Crystal & Symmetry & Case & Functional & Remark & Result & experimental value \\
\hline
Nd-Ga compound NdGa$_3$ & Pm-3m, No. 221 & - & r2SCAN meta-GGA & - & theoretical electronic band gap 0.00 eV & - \\
GeSi2N4 & Pm & -2.4% biaxial strain in the (001) plane & DFT (PBEsol) & - & largest N–ligand distance in the first coordination shell 1.822 Å; ε$_{zz}$ (z normal to the (001) plane) 1.869 % & - \\
lanthanum lutetium aluminum oxide (LaLuAl$_2$O$_6$) & R32, No. 155 & - & DFT-LDA & - & hole effective mass (harmonic mean over directions) 0.925 m_e & - \\
barium manganese iron oxide (Ba$_2$MnFeO$_6$) & P4/mmm, No. 123 & - & MACE-MPA-0 (machine-learned potential) & - & VRH shear modulus G 74.25 GPa; isotropic Young's modulus in the Voigt–Reuss–Hill (VRH) scheme 183.9 GPa; second-order elastic constant C$_{11}$ 197.4 GPa; second-order elastic constant C$_{12}$ 67.01 GPa; second-order elastic constant C$_{13}$ 82.49 GPa; second-order elastic constant C$_{33}$ 198.1 GPa & - \\
tungsten molybdenum nitride (WMoN$_2$) & P-6m2, No. 187 & ordered, space group P-6m2, 6% unlike pairs & vdW-DF-cx & doubtful: it includes the strain energy of another functional's geometry & heat of formation -0.71 eV atom⁻¹ & - \\
barium aluminum hafnium oxide (BaAl$_2$HfO$_6$) & P4/mmm, No. 123 & - & PW91 & - & heat of formation -2.95 eV atom⁻¹ & - \\
SiGe & Cm, No. 8 & uniaxial [010] strain of +0.8% & DFT (PBE) & - & theoretical electronic band gap 0.52 eV & Si0.5Ge0.5 (alloy, amorphous): optical gap 1.43 eV (film, hydrogenated a-Si,Ge:H, about 50 at.% Ge, magnetron sputtered, Tauc plot) \\
wurtzite CdSe & P63mc & - & DFT-LDA & - & hole effective mass (harmonic mean over directions) 0.141 m_e; VRH shear modulus G 16.20 GPa; isotropic Young's modulus in the Voigt–Reuss–Hill (VRH) scheme 44.48 GPa; second-order elastic constant C$_{11}$ 81.06 GPa; second-order elastic constant C$_{12}$ 50.18 GPa & hole mass 0.63 m_e (wurtzite, density-of-states, valence band v1), shear modulus 15.29 GPa (polycrystal, 295 K, from pulse-echo speeds of sound), Young's modulus 42 GPa, C11 70.46 GPa (hexagonal, single crystal, 298 K), C12 46.1 GPa (wurtzite) \\
platinum nickel silicide (PtNiSi$_2$) & Pmc2$_1$, No. 26 & +1.6% equibiaxial strain in (010) & CHGNet 0.3.0 (machine-learned potential) & - & E$_{strain}$ 2.567 meV per atom; average of the two in-plane principal stresses (tension taken as positive) 1.852 GPa & - \\
rhombohedral Sb & R-3m, No. 166 & external pressure of 1 GPa & DFT (PBEsol) & - & unit cell dimension a 4.307 Å; unit-cell edge length c 10.92 Å; mass per unit volume 6.913 g/cc; average nearest-neighbor distance 2.924 Å; distance from antimony to the closest atom in its first coordination shell 2.924 Å; largest Sb–ligand distance in the first coordination shell 3.257 Å & Sb (A7 (Sb-I), R-3m) at ambient pressure: a = 4.301 Å (4 K, X-ray diffraction); Sb (grey, R-3m) at ambient pressure: density 6.69 g/cm³ \\
Ga2AlAs3 & Imm2 & - & GW (G₀W₀@PBE) & - & theoretical electronic band gap 1.48 eV & - \\
Ag-In-Sn compound AgIn$_2$Sn$_2$ & I4/mmm, No. 139 & uniaxial [110] strain of +1% & PBE+D3(BJ) & - & theoretical electronic band gap 0.00 eV & - \\